Simulation summary

Crystal	Space group	System	Functional	Remark	Formation energy [eV per atom]	experiment
ZnHgS₂	P2, monoclinic	-	GGA-PBEsol	-	-0.36	-
TiZrHf₂Si₄	Pm, monoclinic	-	PET-MAD-S 1.6 (machine-learned potential)	-	-0.86	-
BaZrS3	P63/mmc	-	r²SCAN	-	-2.09	-
CuMoTi	F4̄3m, cubic	-	GGA-PBEsol	-	1.06	-
NbTaSb₂	Imm2, orthorhombic	-	revPBE	doubtful: it includes the strain energy of another functional's geometry	-0.03	-
NbCa₃CAs₂	P6̄m2, hexagonal	-	r²SCAN	-	-0.49	-
CoFe₃	P4/mmm, tetragonal	-	PET-OMat-S (machine-learned potential)	-	-0.04	-
CuLaNCl	R3m, rhombohedral	-	PET-MAD-S 1.6 (machine-learned potential)	-	-1.30	-
Co₃PtSiS₂	R3̄m, rhombohedral	-	GGA-PBEsol	-	-0.15	-
Hf₂BiKO₆	Amm2, orthorhombic	-	r²SCAN	doubtful: it includes the strain energy of another functional's geometry	-2.98	-
V₂CSi	R3̄m, rhombohedral	-	vdW-DF-cx	doubtful: it includes the strain energy of another functional's geometry	-0.52	-
Ni₂PdIrSi₄	Pm, monoclinic	-	revPBE	doubtful: it includes the strain energy of another functional's geometry	-0.50	-
NbP	P6̄m2, hexagonal	-	WC	-	-1.09	-
MoAs	P63/mmc	-	GGA-PBEsol	-	-0.25	-
InLuO₃	C2/m, monoclinic	-	r²SCAN+rVV10	doubtful: it includes the strain energy of another functional's geometry	-2.93	-
NiCoSi₂	Pmn2₁, orthorhombic	-	r²SCAN	-	-0.46	-
Sn₂GeSiO₈	Cmmm, orthorhombic	-	GGA-PBEsol	-	-1.95	-
WRuO₅	Amm2, orthorhombic	-	GGA-PBE	doubtful: it includes the strain energy of another functional's geometry	-1.59	-
TiZrPb₂O₆	P4/mmm, tetragonal	P4/mmm symmetry prior to optimization	SevenNet-l3i5 (machine-learned potential)	-	-2.32	-
Sn4As	I4/mmm	-	LAK	doubtful: it includes the strain energy of another functional's geometry	0.44	-
KGaO₂	P6₃/mmc, hexagonal	-	SevenNet-0 (machine-learned potential)	-	-1.43	-
Pd₂Pt₃Fe	Pmmm, orthorhombic	-	GGA-PBE	-	-0.11	-
Zr₂HfO₆	Immm, orthorhombic	-	r²SCAN	-	-3.70	-
NbTaSe₅	P2/m, monoclinic	-	SevenNet-l3i5 (machine-learned potential)	-	-0.43	-
AlIn₂As₃	C222, orthorhombic	-	PET-OMAD-S+D3(BJ) (machine-learned potential)	-	-0.20	-
Sr2ZrVS6	P-3m1	-	SevenNet-l3i5 (machine-learned potential)	-	-1.46	-
PtCu3	Pm-3m	-	optB88-vdW	-	-0.14	formation enthalpy -43.2 kJ/mol, or -0.112 eV per atom
ZrSiC2	P63mc	-	RPBE	doubtful: it includes the strain energy of another functional's geometry	-0.05	-
B2 NiSi	Pm3̄m, cubic	-	GGA-PBE	-	-0.28	NiSi (Pnma): formation enthalpy -20.6 kcal/mol (298 K)
FeI3O9	P63	-	LDA	not the ground state; doubtful: it relaxed to a cell whose proportions differ from the given one's by over 8%	-0.53	-
NiK₃F₅	P4/mbm, tetragonal	-	PBE+U	-	-2.61	-
FeLaTe₃	Pm3̄m, cubic	-	GGA-PBE	-	-0.42	-